crystal; space group; method; remark; magnetic moment [Bohr magnetons per atom]; measured
LiMgF3; No. 33; r2SCAN; -; 0.00; -
Ru3Os9B14H2; No. 156; r2SCAN; -; 0.00; -
TcSb; No. 194; r2SCAN; -; 0.00; -
Sr3O(O2)2; No. 8; r2SCAN; -; 0.00; -
ScNi2B2C; No. 139; r2SCAN; -; 0.00; -
MoNiP2; No. 194; PBEsol; -; 0.00; -
KAuPo; No. 51; r2SCAN+rVV10; -; 0.00; -
LuHBr2; No. 160; r2SCAN+rVV10; -; 0.00; -
Mg2CdAs2; No. 156; HSE06; -; 0.00; -
BaCuAg; No. 51; r2SCAN; -; 0.00; -
WOCl2; No. 12; r2SCAN+rVV10; -; 0.00; -
LiSnN; No. 166; r2SCAN+rVV10; -; 0.00; -
LiNbO3-type NiTiO3; -; r2SCAN+U; -; 0.00; NiTiO3 (R-3): saturation moment per atom = 0.446 μB (in a saturating field, 1.5 K, pulsed-field magnetisation)
monoclinic YO(OH); -; r2SCAN+D4; -; 0.00; -
Ni3Tl2Se2; No. 166; r2SCAN; the magnetic order is undecided; 0.00; -
Sc4PbCBi; I4mm; PBEsol; -; 0.00; -
celestite (SrSO4); -; r2SCAN; -; 0.00; -
LuBeF5; No. 62; r2SCAN; -; 0.00; -
Rh2SiP; No. 11; PBEsol; -; 0.00; -
In7Ga3Sn; I4mm; r2SCAN; -; 0.00; -
Ce2AsON; No. 156; r2SCAN; -; 0.00; -
NaBi3O4I2; No. 38; r2SCAN; -; 0.00; -
Li3NbOCl5; No. 10; r2SCAN+rVV10; -; 0.00; -
LaLu2Ag; No. 123; r2SCAN; -; 0.00; -
half-Heusler HfPdSn; No. 216; r2SCAN; -; 0.00; -
BaCuH3; No. 140; r2SCAN; -; 0.00; -
Cs2MoO2F4; No. 44; r2SCAN; -; 0.00; -
AgHf4N3; R-3m; r2SCAN; -; 0.00; -
Tl3ReO5; No. 107; r2SCAN; -; 0.00; -
Pb3SnPo4; No. 221; r2SCAN; -; 0.00; -
ZrTa2Tc2Os; No. 156; r2SCAN; -; 0.00; -
Sc3PbC; Pm-3m; r2SCAN; -; 0.00; -